| crystal | symmetry | measured | method | remark | result |
|---|---|---|---|---|---|
| Cd$_5$SSe$_4$ | I-4m2 | - | r2SCAN meta-GGA | - | theoretical least direct gap 1.10 eV |
| AlCuP$_2$S$_6$ | R3 | - | HSE06 hybrid DFT | - | theoretical least direct gap 3.34 eV |
| K2SbF5 | Cmcm | - | r2SCAN meta-GGA | - | theoretical least direct gap 5.44 eV |
| rock-salt OYb | - | OYb (Fm-3m): band gap 0.25 eV (film, optical absorption) | HSE06 hybrid DFT | - | theoretical least direct gap 0.67 eV |
| CaGeN2 | I-42d | - | HSE06 hybrid DFT | - | theoretical least direct gap 4.00 eV; theoretical band gap with spin-orbit coupling 4.00 eV |
| AsPSnZn | Cc | - | HSE06 hybrid DFT | - | theoretical least direct gap 1.21 eV; theoretical band gap with spin-orbit coupling 1.15 eV |
| pyrochlore O$_7$Ti$_2$Tm$_2$ | - | - | HSE06 hybrid DFT | 4f levels left out | theoretical least direct gap 4.52 eV; theoretical band gap with spin-orbit coupling 4.51 eV |
| cubic antiperovskite Ca$_3$NSb | - | - | HSE06 hybrid DFT | - | theoretical least direct gap 1.10 eV; theoretical band gap with spin-orbit coupling 0.97 eV; density 3.73 g/cm³; energy above competing phases -144 meV/atom |
| Ag$_2$MgO$_4$Si | Pc | - | HSE06 hybrid DFT | - | theoretical least direct gap 2.59 eV; density 5.23 g/cm³; energy above competing phases 14 meV/atom |
| PdSm₂O₄ | I4/mmm | - | HSE06 hybrid DFT | 4f levels left out | theoretical least direct gap 1.61 eV |
| Ba3Ho4O9 | R32 | - | HSE06 hybrid DFT | 4f levels left out | theoretical least direct gap 4.77 eV |
| Ta2O5 | Pmmn | Ta2O5 (Amm2): band gap 4.0 eV (powder, diffuse reflectance); Ta2O5 (phase not stated): band gap 4.2 eV (300 K), density 8.2 g/cm³ (printed as specific gravity) | HSE06 hybrid DFT | - | theoretical least direct gap 4.58 eV; theoretical band gap with spin-orbit coupling 3.90 eV; density 7.61 g/cm³; energy above competing phases -114 meV/atom |